DFT results

r2SCAN+rVV10 run on xenotime HoPO4 finished: volume = 12 Å³ per atom [experiment: volume = 11.86 Å³/atom (diffraction)]
revTPSS run on sigma-Ta2Al in P42/mnm finished: volume = 17 Å³ per atom
r2SCAN0 run on B20 MnSi in P213, no. 198 finished: volume = 14 Å³ per atom [experiment: volume = 11.84 Å³/atom (diffraction)]
vdW-DF-cx run on Ta4AlC3 in P63/mmc finished: volume = 13 Å³ per atom [experiment: volume = 12.64 Å³/atom (293 K, diffraction)]
vdW-DF-cx run on YbVO4 in I41/amd, no. 141 finished: volume = 13 Å³ per atom [experiment: volume = 12.87 Å³/atom (diffraction)]
rev-vdW-DF2 run on CsCl-type TlI in Pm-3m, no. 221 finished: volume = 37 Å³ per atom [experiment: volume = 36.99 Å³/atom (diffraction)]
SCAN run on B2 RuAl in Pm-3m finished: volume = 13 Å³ per atom [experiment: volume = 13.39 Å³/atom (diffraction)]
BLYP run on corundum-type Mg4Nb2O9 finished: volume = 11 Å³ per atom [experiment: volume = 10.79 Å³/atom (diffraction)]
LDA run on B2 ZrRu finished: volume = 17 Å³ per atom [experiment: volume = 17.21 Å³/atom (diffraction)]
LDA run on Zr2Co in I4/mcm, no. 140 finished: volume = 17 Å³ per atom [experiment: volume = 18.62 Å³/atom (diffraction)]
r2SCAN+D4 run on RbAg2SbS4 in P3221 finished: volume = 26 Å³ per atom [experiment: volume = 26.49 Å³/atom (diffraction)]
HSEsol run on hexagonal close-packed Tm finished: volume = 30 Å³ per atom [experiment: volume = 30.10 Å³/atom (diffraction)]